Simulation summary

With PBEsol+SOC, we obtain for MnCu5Sb in P4/mmm a density of states N(E) averaged over approximately EF ± 0.2 eV of 0.450 states/eV per atom, a largest local magnetic moment (spin contribution) of 3.567 μB and a magnitude of the largest atomic orbital magnetic moment of 0.010 μB. Calculations on Zr2WRu3Si3 in Amm2 (-1.5% biaxial strain in the (001) plane) with SG4 yield a density of states N(E) averaged over approximately EF ± 0.2 eV of 0.539 states/eV per atom, an elastic strain energy of 8.309 meV atom⁻¹ and an average in-plane normal stress (+ tensile, − compressive) of -6.138 GPa. Calculations on HfNbPtS6 in P3m1 (-3% isotropic strain within the (0001) plane) with r²SCAN+D3(BJ) yield a density of states N(E) averaged over approximately EF ± 0.2 eV of 0.247 states/eV per atom, an elastic strain energy of 24.37 meV atom⁻¹ and an average in-plane normal stress (+ tensile, − compressive) of -6.602 GPa. With PBEsol+SOC, we obtain for LaCoPtSi2 in P4/nmm a density of states N(E) averaged over approximately EF ± 0.2 eV of 0.562 states/eV per atom, a largest local magnetic moment (spin contribution) of 0.537 μB and a magnitude of the largest atomic orbital magnetic moment of 0.024 μB. With rev-vdW-DF2, we obtain for WHf2SSe5 in Cm (on the lattice of VHf2SSe5) a density of states N(E) averaged over approximately EF ± 0.2 eV of 0.487 states/eV per atom. With DFT-LDA, we obtain for hexagonal Ni3In a density of states N(E) averaged over approximately EF ± 0.2 eV of 1.274 states/eV per atom, a DOS spin polarization near EF of -22.87 % and a largest local magnetic moment (spin contribution) of 0.125 μB. With r2SCAN meta-GGA, we obtain for MgRh4Al3 in Cmmm (+1% isotropic strain within the (001) plane) a density of states N(E) averaged over approximately EF ± 0.2 eV of 0.175 states/eV per atom, an elastic strain energy of 2.960 meV atom⁻¹ and an average in-plane normal stress (+ tensile, − compressive) of 3.641 GPa. Calculations on Hf5Ti2N3 in R-3m with DFT (PBEsol) yield a density of states N(E) averaged over approximately EF ± 0.2 eV of 0.663 states/eV per atom. With PBEsol+SOC, we obtain for SrPtZn4 in P-6m2 a density of states N(E) averaged over approximately EF ± 0.2 eV of 0.518 states/eV per atom. With r²SCAN+rVV10, we obtain for CoAu3Sn4 in P-3m1 a density of states N(E) averaged over approximately EF ± 0.2 eV of 0.389 states/eV per atom. Calculations on FePt3 in I4/mmm (-0.75% isotropic strain within the (001) plane) with HSE06 hybrid DFT yield a density of states N(E) averaged over approximately EF ± 0.2 eV of 0.579 states/eV per atom, a DOS spin polarization near EF of -33.04 % and a largest local magnetic moment (spin contribution) of 3.733 μB. Measurements on unstrained FePt3 (Pm-3m) find an ordered moment of 3.3 μB (for Fe, neutron diffraction). Calculations on CaRhS3 in Cmcm with DFT (PBEsol) yield a density of states N(E) averaged over approximately EF ± 0.2 eV of 0.625 states/eV per atom. With vdW-DF, we obtain for TiTaNiGe5 in P4/mmm a density of states N(E) averaged over approximately EF ± 0.2 eV of 0.573 states/eV per atom. Calculations on ZrRhAs in P4/nmm with r2SCAN meta-GGA yield a density of states N(E) averaged over approximately EF ± 0.2 eV of 0.745 states/eV per atom. With HSE06 hybrid DFT, we obtain for Rb2Al2PbSn in P4mm (remark: doubtful) a density of states N(E) averaged over approximately EF ± 0.2 eV of 0.103 states/eV per atom. Calculations on Ir4Co5Ni in P-6m2 with LDA (VWN) yield a density of states N(E) averaged over approximately EF ± 0.2 eV of 1.115 states/eV per atom, a DOS spin polarization near EF of -21.60 % and a largest local magnetic moment (spin contribution) of 1.682 μB.